Computed values

With DFT (PBEsol), we obtain for CdLi$_2$I$_4$ [No. 111] (remark: without LO-TO splitting) a highest Γ-point phonon frequency of 316 1/cm.
Calculations on PbRhHfLi [No. 216] with DFT-LDA (remark: without LO-TO splitting) yield a highest Γ-point phonon frequency of 376 1/cm.
Calculations on Zn$_5$BeS$_4$Te$_2$ [No. 156] with DFT (PBEsol) (remark: without LO-TO splitting) yield a highest Γ-point phonon frequency of 503 1/cm.
Calculations on Tl$_2$Al$_3$P$_3$S$_3$ [No. 6] with DFT (PBEsol) (remark: without LO-TO splitting) yield a highest Γ-point phonon frequency of 495 1/cm.
Calculations on AlB2-type Ga$_2$Ba with SevenNet-0 (machine-learned potential) (remark: without LO-TO splitting) yield a highest Γ-point phonon frequency of 148 1/cm.
Calculations on GeSb$_4$Se$_7$ [No. 164] with DFT-LDA (remark: without LO-TO splitting) yield a highest Γ-point phonon frequency of 211 1/cm.
Calculations on Ti3Se [Cmcm] with DFT (PBEsol) (remark: without LO-TO splitting) yield a highest Γ-point phonon frequency of 305 1/cm.
Calculations on BaPH [R3m] with DFT (PBEsol) (remark: without LO-TO splitting) yield a highest Γ-point phonon frequency of 2099 1/cm.
With hybrid DFT (HSE06), we obtain for GaBP$_2$ [No. 156] (ε$_{biax}$ = +3% in the (0001) plane, all other strains zero) (remark: without LO-TO splitting) a highest Γ-point phonon frequency of 741 1/cm.
With DFT (PBEsol), we obtain for BeCdGe2As4 [I-4] (-1% uniaxial strain along [001]) (remark: without LO-TO splitting) a highest Γ-point phonon frequency of 481 1/cm.
With PBEsol+U, we obtain for delafossite CuLaO$_2$ (remark: without LO-TO splitting) a highest Γ-point phonon frequency of 638 1/cm. In the lab, it shows a highest zone-centre phonon of 652 cm⁻¹ (3-layer polytype, powder, Raman).
Calculations on Cr$_2$La$_2$O$_3$Se$_2$ [No. 139] (lattice fixed to that of La$_2$Cr$_2$O$_3$S$_2$) with DFT (PBEsol) (remark: without LO-TO splitting) yield a highest Γ-point phonon frequency of 505 1/cm.